Formula, Symmetry, Case, experimental value, Functional, Volume [A^3/atom]
alpha-tin, -, -, volume = 34.19 Å³/atom (diffraction), MACE-MPA-0 (machine-learned potential), 36
TiTaZn4, P4/mmm, -, -, r²SCAN+SOC, 15
Zn3CdSeTe3, Amm2, biaxially strained by +0.5% in the (010) plane, -, DFT (LDA), 28
Al4CN2O, I-42m, 3 GPa, -, PET-OMAD-S (machine-learned potential), 11